cubic Laves phase HfZn2 was studied in GGA-PBEsol (remark: doubtful), where its elastic tensor component C12 equals 81.89 GPa, its Voigt-Reuss-Hill Poisson ratio ν_VRH equals 0.277 and its longitudinal acoustic velocity (polycrystalline average) equals 4.416 km/s.
rock-salt MgO was studied in GW (G₀W₀@PBE), where its theoretical minimum direct band gap equals 6.849 eV. As measured, MgO (Fm-3m) has a band gap of 7.77 eV.
O4ScTa in No. 65 was studied in GGA-PBE, where its theoretical band gap equals 2.54 eV.
AlGa3N4 in No. 8 (Cm ordering, 46% unlike pairs) was studied in GGA-PBEsol, where its cell volume per atom equals 11.1 Å³ per atom.
AlAsGa2Sb2 in No. 156 was studied in r²SCAN, where its bulk modulus B0 equals 60 GPa.
4H-CSi in No. 186 was studied in SCAN, where its theoretical minimum direct band gap equals 3.782 eV. Experimentally, CSi (cubic, F-43m) has a smallest direct gap of 6.0 eV (300 K).
Within PW91, a sheet of VHfS2Se2 (-1% uniaxial strain along a shortest lattice vector) (remark: doubtful) is found to have a work function Φ of 5.37 eV.
Al2CoRu in No. 225 was studied in LDA, where its mean Fermi velocity ⟨vF⟩ equals 4.516 10⁵ m/s.
Within GGA-PBE, Co3RuSi8 in No. 166 (pressurized to 2.5 GPa) is found to have a mean density of states in a window of roughly ±0.4 eV centred on EF of 0.356 states/eV per atom.
Cd2Mg2SeTe3 in No. 38 was studied in GGA-PBE, where its cell volume per atom equals 33.5 Å³ per atom.
Ruddlesden–Popper FFeO3Sr2 (treated as non-magnetic) was studied in WC (remark: doubtful), where its mean density of states in a window of roughly ±0.4 eV centred on EF equals 0.582 states/eV per atom.
Sc2LaAlO6 in R3 was studied in BLYP (remark: doubtful: it includes the strain energy of another functional's geometry), where its E_form equals -3.40 eV per atom.
HfO4Pb in No. 115 was studied in HSE, where its theoretical band gap equals 1.35 eV.
MoPb2 in P6222 was studied in PET-OMat-S (machine-learned potential), where its Voigt–Reuss–Hill shear modulus equals 33.85 GPa, its aggregate Young's modulus Y (VRH) equals 90.48 GPa, its elastic tensor component C11 equals 118.0 GPa, its elastic tensor component C12 equals 58.42 GPa, its elastic tensor component C13 equals 83.48 GPa and its elastic tensor component C33 equals 179.2 GPa.
Fe7In16Zr6 in No. 139 was studied in GGA-PBE, where its net magnetization equals 0.09 μB per atom.
Within GGA-PBEsol, H2O5SZn in No. 2 ((100) in-plane biaxial strain of -3.6%, no out-of-plane cell relaxation) is found to have a reciprocal of the direction-averaged inverse hole effective mass of 1.973 m_e, an E(ε) − E(0) of 16.87 meV atom⁻¹ and a mean in-plane stress (negative in compression) of -7.666 GPa.
Within r²SCAN, Cd4HfO8Sn in No. 10 (pressurized to 5 GPa) (remark: doubtful) is found to have a reciprocal of the direction-averaged inverse hole effective mass of 2.088 m_e.
HgMg3O4 in No. 8 was studied in HSE06@PBE, where its theoretical minimum direct band gap equals 1.932 eV.
Ga2SSe in No. 156 was studied in PET-OMat-S+D3(BJ) (machine-learned potential), where its cell volume per atom equals 22.9 Å³ per atom.
Bi2O2S in No. 139 was studied in HSEsol, where its theoretical band gap equals 1.44 eV.
Within HSE06@PBE, BiS2 in No. 12 is found to have a theoretical minimum direct band gap of 1.862 eV.
Within GGA-PBE, LaO8Ta2Y in No. 3 is found to have a cell volume per atom of 13.4 Å³ per atom.
Li6PBi in P-6m2 was studied in PET-OMAD-S (machine-learned potential) (remark: without LO-TO splitting), where its top zone-centre optical mode equals 477 1/cm.
Within LDA, Al2NP in R-3m is found to have a cell volume per atom of 11.5 Å³ per atom.
GaInS2 in No. 187 was studied in r2SCAN+D3(BJ), where its min. optical phonon freq. at Γ (imag. as negative) equals 19.86 1/cm.
Within GGA-PBE, α-Si2W (-1.5% (001) biaxial strain) is found to have a cell volume per atom of 13.4 Å³ per atom. Experimentally, unstrained Si2W (I4/mmm) has a volume of 13.48 Å³/atom (diffraction).
O8Ru3 in No. 65 was studied in GGA-PBE, where its crystallographic density Dx equals 5.840 g cm⁻³, its mean NN distance equals 1.891 angstrom, its unit-cell edge length a equals 6.264 angstrom, its lattice constant b equals 10.61 angstrom, its c-axis length equals 3.688 angstrom and its average distance from the Ru site to its first coordination shell equals 1.969 angstrom.
AlIn2N5Sc2 in No. 44 ([100], [010] shear strain component = +6.75%) was studied in GGA-PBE, where its mean NN distance equals 2.202 angstrom, its minimum first-shell coordination distance d_min of In equals 2.263 angstrom and its distance from In to its farthest first-shell neighbor equals 2.369 angstrom.
Within LDA+U, quartz-type GeO2 is found to have a cell volume per atom of 12.4 Å³ per atom. In the lab, it shows a volume of 13.53 Å³/atom (diffraction).
Within GGA-PBEsol, Al5As4P in No. 8 is found to have a reciprocal of the direction-averaged inverse hole effective mass of 0.256 m_e.
Ge4SiSn3 in No. 146 (+1% (0001) biaxial strain) was studied in GFN1-xTB (tight binding), where its E(ε) − E(0) equals 0.893 meV atom⁻¹ and its mean in-plane stress (negative in compression) equals 0.566 GPa.
Al4CuRh in No. 97 (under uniaxial strain of +2% in the [110] direction, other dimensions fixed) was studied in GGA-PBE, where its mean NN distance equals 2.582 angstrom, its minimum first-shell coordination distance d_min of Rh equals 2.529 angstrom and its distance from Rh to its farthest first-shell neighbor equals 2.622 angstrom.